With r²SCAN+U, we obtain for double perovskite Ca2FeOsO6 a T_Curie of 243 K, a molecular-field ordering temperature of 442 K, a Weiss constant θ of -723 K, a magnon bandwidth of 69 meV, a magnon stiffness of 214 meV Å² and a micromagnetic exchange stiffness of 1.5 pJ/m. Measurements on Ca2FeOsO6 (P21/c) find a Curie temperature of 320 K.
With r²SCAN, we obtain for Sc6PtSn2 (P-62m) a T_Curie of 306 K, a molecular-field ordering temperature of 383 K, a Weiss constant θ of 383 K and a magnon bandwidth of 242 meV.